Computed values

r2SCAN gives a BaPt₂S₃(103) slab in #92 a surface energy σ of 0.85 J/m².

r2SCAN predicts that La₃Ni₂Ge₂ in #57 (nonmagnetic calculation) has a ρ_calc of 7.34 g/cm³, a cohesive energy per atom of 4.79 eV per atom and a DOS at the Fermi level of 0.78 per eV per atom.

In the lab, Cu11V6O26 (P-1) shows a density of 4.776 g/cm³ (fingerite, from X-ray cell). r2SCAN+U gives Cu₁₁V₆O₂₆ in #2 a ρ_calc of 4.82 g/cm³ and an energy relative to the most stable decomposition products of 11 meV per atom.

HSE06 gives Ag2In2SeS3 in C2 a calculated direct band gap of 1.34 eV.

r2SCAN+rVV10 predicts that an As₂Te₂S(201) slab in #12 has a surface energy σ of 0.21 J/m².

r2SCAN gives TlBa₂CuHgO₅ in #107 a volume per atom of 17.6 Å^3/atom.

r2SCAN gives ThNi₅P₂ in #71 a total magnetic moment per atom of 0.00 Bohr magnetons per atom.

r2SCAN gives Ti₅Fe₄Sb₄ in #160 a largest atom-resolved magnetic moment of 1.91 Bohr magnetons, a saturation magnetisation μ_0M_s of 0.00 T and an absolute value of the spin polarization at E_F of 0.00 %.

r2SCAN gives Mg₃Rh₄Pb in #166 a rigidity modulus of 72 GPa and an elastic modulus (E) of 185 GPa.

diffusion Monte Carlo on cohesion (with LDA's fixed nodes) predicts that Rb7O3F in Cmcm has a DMC cohesive energy of 2.74 eV per atom.

HSE06 predicts that half-Heusler LiMgSb in F-43m has a calculated direct band gap of 2.18 eV and a calculated band-gap energy (incl. SOC) of 1.26 eV.

r2SCAN predicts that a Ho₂GaSi(101̄) slab in #11 has a vacuum work function of 2.58 eV.

Experiment gives Co2NbAl (Fm-3m) an ordered moment of 0.67 μB (for Co) and a saturation moment per atom of 0.3375 μB. r2SCAN predicts that Heusler Co2NbAl in Fm-3m has a largest atom-resolved magnetic moment of 1.20 Bohr magnetons, a saturation magnetisation μ_0M_s of 0.45 T, an absolute value of the spin polarization at E_F of 100 % and an energy by which FM order is favored over the best competing order of 125 meV per magnetic atom.

r2SCAN predicts that La₄Ni₃Sn₄ in #146 has a ρ_calc of 7.27 g/cm³, an energy relative to the most stable decomposition products of 187 meV per atom, a cohesive energy per atom of 4.40 eV per atom and a DOS at the Fermi level of 0.70 per eV per atom.

r2SCAN predicts that the (001) surface of KNiTiS3 in P21/m has a surface energy σ of 0.32 J/m².

r2SCAN predicts that antiperovskite La₃InN in #221 has a calculated VBM–CBM gap of 0.00 eV.

r2SCAN gives MgBe₂Se₃ in #9 a volume per atom of 19.9 Å^3/atom.

r2SCAN gives orthorhombic lanthanum gallate a total magnetic moment per atom of 0.00 Bohr magnetons per atom.

r2SCAN predicts that La₄Ag₂O in #139 has a volume per atom of 27.6 Å^3/atom.

r2SCAN gives a NaScTe₂(101̄4) slab in #166 a surface energy σ of 0.31 J/m².

In experiments on HgWO4 (C2/c), the formation enthalpy is -937 kJ/mol (298 K). the RPA on formation and cohesion (on r2SCAN's orbitals) predicts that mercury tungstate in #15 has a RPA energy of formation ΔE_f of -1.64 eV per atom and a RPA cohesive energy of 4.75 eV per atom.

r2SCAN predicts that ZrMnSi in Pnma (along: 0 0 1) has an ideal tensile strength σ_ideal of 21.7 GPa and a tensile strain at maximum stress of 20 %.

r2SCAN predicts that SnNb2O6 in C2/c has a total magnetic moment per atom of 0.00 Bohr magnetons per atom.

r2SCAN predicts that a Fe₈Co₂Ga(001) slab in #12 has a surface energy σ of 2.26 J/m².

When BPO4 (P3121) is measured, the volume is 9.48 Å³/atom (diffraction). r2SCAN+rVV10 predicts that quartz-type BPO4 in P3121 has a volume per atom of 9.4 Å^3/atom.

r2SCAN+U predicts that PbFe₂(AsO₄)₂(OH)₂ in #12 has a rigidity modulus of 46 GPa and an elastic modulus (E) of 120 GPa.

HSE06 gives magnesium tetraboride in #62 a calculated VBM–CBM gap of 0.67 eV.

r2SCAN predicts that a Sr₂ZnTeO₆(001) slab in #12 has a surface energy σ of 1.12 J/m².

r2SCAN+U+rVV10 predicts that CrOF in #31 has a volume per atom of 10.4 Å^3/atom.

r2SCAN gives Y₂MnIr₃ in #194 a ρ_calc of 12.59 g/cm³, an energy relative to the most stable decomposition products of 18 meV per atom, a cohesive energy per atom of 6.28 eV per atom and a DOS at the Fermi level of 0.65 per eV per atom.

HSE06 gives Zn₂SeS in #115 a heat of formation of -0.91 eV per atom.

HSE06 gives Ca₂PbSnTe₄ in #166 a calculated direct band gap of 1.74 eV.